Computed values

crystal, symmetry, case, functional, volume per atom [Å³/atom], expt.
In3AsSb2, Imm2, +0.75% biaxial strain in the (001) plane, r2SCAN+D3(BJ)-ATM, 32.7, -
RuCoNiSi6, P3m1, -1.5% biaxial strain in the (0001) plane, PET-OMat-S (machine-learned potential), 13.6, -
In3P2As, Imm2, -, MACE-MPA-0 (machine-learned potential), 27.6, -
wurtzite magnesium monoxide, -, -, DFT (LDA), 11.7, MgO (Fm-3m): volume 9.34 Å³/atom (diffraction)